Computed values

Within rVV10, ordered Zr0.5Ti0.5S2 in C2/m is found to have a ΔHf of -1.6 eV atom⁻¹.

Within OFR2, HfVNi2Ge2 in Pmm2 (periodic 1/1 multilayer) (remark: doubtful: it includes the strain energy of another functional's geometry) is found to have a ΔHf of -0.4 eV atom⁻¹.

Ti6AlSn in P-6m2 (periodic 1/1 multilayer) was studied in r²SCAN, where its volume equals 17 A^3/atom.

PtAlIn in P4/mmm (2 + 2 superlattice) was studied in MS-B86bl, where its density of states within about 0.4 eV of the Fermi energy equals 0.374 states/eV per atom.

ordered In0.5Ga0.5P in Cmmm (periodic 3/3 multilayer) was studied in PBEsol, where its volume equals 24 A^3/atom.

Zr4In2AlGa in Cmmm (periodic 2/2 multilayer) was studied in PBEsol (remark: doubtful: differences from other cells or methods may come from unequal k-meshes, smearings or other settings), where its reflectance R at λ = 589 nm equals 45.81 %, its RI at 589 nm equals 3.111, its Im(ñ) at 589 nm equals 2.462, its RI at 193 nm equals 1.458 and its Im(ñ) at 193 nm equals 2.805.

Within MACE-MPA-0 (machine-learned potential), Hg2SnGeAs4 in I-4 is found to have a Γ-point frequency of the computational cell's topmost phonon branch of 216.3 1/cm.

Hf2CoNi in Amm2 was studied in PET-OMat-S (machine-learned potential), where its bulk elastic modulus equals 152 GPa.

SrMg2AsP in Cmmm (periodic 1/1 multilayer) was studied in r²SCAN, where its volume equals 24 A^3/atom.

Nb4Ru2Co3Pt3 in R-3m (periodic 2/2 multilayer) was studied in PBEsol, where its density of states within about 0.4 eV of the Fermi energy equals 1.283 states/eV per atom, its degree of spin polarisation around EF equals -1.82 % and its largest on-site spin moment equals 0.293 μB.

Within r2SCAN+D3(BJ), a nanosheet of NbSeTe is found to have a calculated band gap of 0.0 eV.

Cs2LaScCd2S6 in C2/m (periodic 1/1 multilayer) was studied in r²SCAN, where its volume equals 29 A^3/atom.

YZrCoNiAl in Pmm2 (periodic 1/1 multilayer) was studied in r2SCAN+rVV10 (remark: doubtful: it includes the strain energy of another functional's geometry), where its ΔHf equals -0.4 eV atom⁻¹.

Mg2Y3Al in P-3m1 was studied in LDA (remark: doubtful: it includes the strain energy of another functional's geometry), where its ΔHf equals -0.2 eV atom⁻¹.

CdSc2O in R-3m was studied in HSE06, where its volume equals 17 A^3/atom.

Cu2AlGaS4 in P2221 (2 + 2 superlattice) was studied in r²SCAN, where its optical transition energy (median) equals 6.196 eV.

Within LDA, Li2ReS3 in R-3c (remark: doubtful: it includes the strain energy of another functional's geometry) is found to have a ΔHf of -0.9 eV atom⁻¹.

As measured, ZrO2 (phase not stated) has a band gap of 5.8 eV (gate oxide). Within r²SCAN, ZrO2 in Pnma is found to have a calculated band gap of 4.6 eV.

Within r2SCAN+rVV10, ordered ZrIn0.5Al0.5 in Cmmm (remark: doubtful: it includes the strain energy of another functional's geometry) is found to have a ΔHf of -0.4 eV atom⁻¹.

Experiment gives Mg0.5Zn0.5O (alloy) a band gap of 4.5 eV (film, metastable solid solution). Within HSE06, ordered Mg0.5Zn0.5O in P4/nmm (periodic 2/2 multilayer) is found to have a calculated band gap of 3.8 eV.

ZnSbP in R3m was studied in PBEsol, where its lattice parameter a equals 3.675 angstrom, its unit-cell parameter c equals 15.29 angstrom, its density ρ equals 6.078 g/cm³, its avg. NN distance rNN equals 2.589 angstrom and its mean separation ⟨d⟩ between zinc and its 3 closest neighbors equals 2.498 angstrom.

CuAuSn in I4/mmm was studied in PBEsol, where its density of states within about 0.4 eV of the Fermi energy equals 0.303 states/eV per atom.

Within r²SCAN, MoCoRhAl3 in Pmma (periodic 2/2 multilayer) is found to have a volume of 13 A^3/atom.

In the lab, MgTiO3 (R-3) shows a Debye temperature of 687 K (from elastic constants, from the density and sound velocities measured by Liebermann). In the lab, MgTiO3 (ilmenite structure, R-3) shows a longitudinal speed of sound of 8.38 km/s (polycrystal) and a transverse speed of sound of 4.49 km/s (polycrystal). LiNbO3-type MgTiO3 in R3c was studied in SevenNet-l3i5 (machine-learned potential), where its C44 equals 54.06 GPa, its Poisson's ratio (Hill) equals 0.315, its longitudinal wave speed cL in a polycrystal equals 7.976 km/s, its transverse sound velocity vt of the polycrystalline aggregate equals 4.147 km/s and its Debye temperature from elastic wave velocities equals 630.3 K.